Formula; Space group; Case; Theory; Remark; Result; lab value
orthorhombic ZrMnPt₂; #47; (001) biaxial strain, ε = +0.5%; PBEsol; not the ground state; "a 3.901 Å; lattice constant b 3.983 Å; c 3.992 Å; volumetric mass density 14.36 g/cc; mean nearest-neighbour (NN) spacing 2.787 Å; shortest Zr–neighbor distance in the first coordination shell 2.787 Å"; -
Zn3Sb2; P-3m1; -; LDA; -; electronic density of states near the Fermi level (within about 0.2 eV) 0.304 states/eV per atom; -
rhombohedral La₂NiZrO₆; #148; at the lattice parameters of La₂NiTiO₆; r2SCAN+rVV10; -; highest spin moment of any atom 1.654 μB; -
monoclinic PbGe₃Se₆; #6; -; r2SCAN+rVV10; -; "a 6.483 Å; lattice constant b 3.731 Å; c 10.28 Å; volumetric mass density 6.132 g/cc; mean nearest-neighbour (NN) spacing 2.580 Å; ∠(a, c) of the conventional cell 101.7 °"; -
cubic Li₂LaRuO₆; #225; -; r²SCAN; -; mean atomic volume 14.8 Å^3/atom; -
orthorhombic Co₂Ni₂Cu₃; #44; -1.5% strain along the [001] axis, no transverse cell relaxation; MACE-MPA-0 (machine-learned potential); -; "E_strain 2.515 meV per atom; uniaxial normal stress (compression negative) -4.866 GPa"; -
rhombohedral NaTbO₂; #166; -; r²SCAN; -; mean atomic volume 14.0 Å^3/atom; -
rhombohedral MgZn₆S₇; #160; -; r²SCAN; -; conduction-band effective mass 0.20 m_e; -
orthorhombic TaMoN₂; #25; Pmm2 ordering, 33% unlike pairs; HSE06; -; calculated electronic band gap 0.00 eV; -
monoclinic VMo₂; #11; -; rMS-RPBEl; -; "reflectance (589 nm) 61.12 %; n(589 nm) 3.804; extinction coefficient at 589 nm 4.007; n(193 nm) 0.799; extinction coefficient at 193 nm 2.979"; -
monoclinic Sr₂MgCd₃Sb₂Bi₂; #8; -; HLE17; -; calculated electronic band gap 0.32 eV; -
Ta3Cr5; Cmmm; -; PBEsol; -; "volumetric mass density 12.26 g/cc; mean nearest-neighbour (NN) spacing 2.582 Å; a 6.026 Å; lattice constant b 8.528 Å; c 4.233 Å; mean Ta-site bond distance (CN = 8) 2.608 Å"; -
K2BrI; P4/mmm; -; r²SCAN; -; "elastic tensor component C13 3.86 GPa; elastic tensor component C33 33.94 GPa; elastic tensor component C44 4.38 GPa; Poisson's ratio (Voigt–Reuss–Hill average) 0.273; longitudinal wave velocity of the polycrystalline aggregate 2.857 km/s; isotropic aggregate VS 1.597 km/s"; -
rhombohedral MgAl₁₀O₁₆; #160; +0.8% uniaxial deformation along [11̄00]; r²SCAN; -; mean atomic volume 9.3 Å^3/atom; -
triclinic WNb₂; #2; -; PBEsol; -; mean atomic volume 16.7 Å^3/atom; -
orthorhombic MgLaLuO₄; #39; -; PBEsol; doubtful; directionally averaged hole effective mass (harmonic mean) 1.828 m_e; -
tetragonal TlAuSe; #129; -; optB88-vdW; doubtful: it relaxed to a cell whose proportions differ from the given one's by over 8%; mean atomic volume 25.8 Å^3/atom; -
cubic BaCr₄InO₇; #216; -; r²SCAN; -; total magnetic moment per atom 1.00 Bohr magnetons per atom; -
trigonal Cd₅Hg₃S₈; #156; -; GLLB-SC; -; conduction-band effective mass 0.11 m_e; -
CoSn2; I4/mcm; +0.8% biaxial strain in the (100) plane; vdW-DF2; -; mean atomic volume 21.1 Å^3/atom; unstrained CoSn2 (I4/mcm): volume 18.42 Å³/atom (diffraction)
monoclinic Cu₂ZnGeS₂Te₂; #5; (001) plane strained biaxially by +2.4%, remaining dimensions unchanged; SevenNet-l3i5+D3(BJ) (machine-learned potential); -; "E_strain 11.09 meV per atom; average in-plane stress (tensile positive) 3.162 GPa"; -
Mn7Ru; Im-3m; -; MACE-MPA-0 (machine-learned potential); -; bulk modulus K 86 GPa; -
tetragonal Ni₃FePt₄; #123; -; HISS; -; calculated electronic band gap 0.00 eV; -
rhombohedral GaAl₃As₄; #160; -; CHGNet 0.3.0 (machine-learned potential); -; mean atomic volume 23.6 Å^3/atom; -
monoclinic Pb₅S₂Se₂Te; #12; -0.75% uniaxial deformation along [010]; r²SCAN; -; calculated electronic band gap 0.61 eV; -
monoclinic K₆Fe₂O₅; #8; -0.8% uniaxial deformation along [001]; SevenNet-l3i5 (machine-learned potential); -; mean atomic volume 21.1 Å^3/atom; -
tetragonal ScPdNS; #123; at the lattice parameters of ScNiNS; mBEEF; -; "electronic density of states near the Fermi level (within about 0.2 eV) 0.232 states/eV per atom; average electron speed at the Fermi level 9.022 10⁵ m/s"; -
orthorhombic TiFe₆Ge₆; #71; at the lattice parameters of MnFe₆Ge₆; PBEsol; -; "electronic density of states near the Fermi level (within about 0.4 eV) 1.002 states/eV per atom; DOS spin polarization near EF -38.58 %; highest spin moment of any atom 1.378 μB"; unstrained TiFe6Ge6 (P6/mmm): ordered moment 1.68 μB (for Fe, 2 K, powder neutron diffraction)
Ti2AuAg; Pmma; -; SCAN+rVV10; -; electronic density of states near the Fermi level (within about 0.2 eV) 0.532 states/eV per atom; -
orthorhombic Sc₄BiSe₃; #47; -; HSE06; -; E_form -1.48 eV per atom; -
tetragonal Mg₂GdAg; #139; -; PBEsol; -; "a 4.933 Å; c 7.021 Å; volumetric mass density 6.099 g/cc; mean nearest-neighbour (NN) spacing 3.027 Å; shortest Gd–neighbor distance in the first coordination shell 3.027 Å; first-shell Gd bond distance (max.) 3.027 Å"; -
tetragonal YPd₅S; #123; -; MACE-MPA-0 (machine-learned potential); -; mean atomic volume 17.0 Å^3/atom; -